Computed values

[r²SCAN+rVV10] C6H12O4S in P2_1: distance between the nearest hydrogen and oxygen atoms = 0.98 Å, distance between the nearest carbon and hydrogen atoms = 1.09 Å, distance between the nearest carbon and sulfur atoms = 1.81 Å
[r²SCAN] NaFeSe2 in C2/c: electron DOS effective mass = 5.5 m₀, electron effective density of states (Nc) at 300 K = 3.3e+20 per cm³, energy distance to the next-lowest conduction band with the same spin orientation = 0.06 eV, effective mass (holes) = 1.8 m₀, density-of-states mass m_d* for holes = 5.3 m₀, effective density of states for holes at T = 300 K = 3e+20 per cm³
[r²SCAN] Al3InPt4Y2 in P-4m2: spectral reflectance R(λ) at 450 nm = 34 %, spectral reflectance R(λ) at 550 nm = 58 %, spectral reflectance R(λ) at 633 nm = 61 %, spectral reflectance R(λ) at 650 nm = 62 %
[r²SCAN] Ga3Y in R-3m: plasma frequency = 3.66 eV, rms Fermi velocity ⟨v_F²⟩^(1/2) = 6.04 ×10⁵ m/s, ρλ = 24.8 ×10⁻¹⁶ Ω m², minimum plasma frequency = 3.32 eV, ω_p,max = 4.26 eV, electrical resistivity times electron mean free path (ρ·λ) for transport along the best axis = 20.1 ×10⁻¹⁶ Ω m²
[r²SCAN] Au2Pd6Sc in P4_2/mnm: real part of the dielectric function at 633 nm = -2.5, imaginary relative permittivity (2nk) at 633 nm = 20
[r²SCAN] C3S3Sc4Zr2 in C2/c: ρλ product along the least favorable axis = 371 ×10⁻¹⁶ Ω m²
[r²SCAN] ClKO3 in Pnma: formation energy per atom = -0.81 eV/atom; vs lab value: ClKO3 (P21/m): formation enthalpy -397.7 kJ/mol (298.15 K, National Bureau of Standards evaluation of thermochemical measurements)
[r²SCAN] Ag6InSr2Zn in C2/m: average Bader volume of Sr = 21.9 Å3, average Bader volume of Ag = 25.9 Å3, average Bader volume of Zn = 19.1 Å3, average Bader volume of In = 28.0 Å3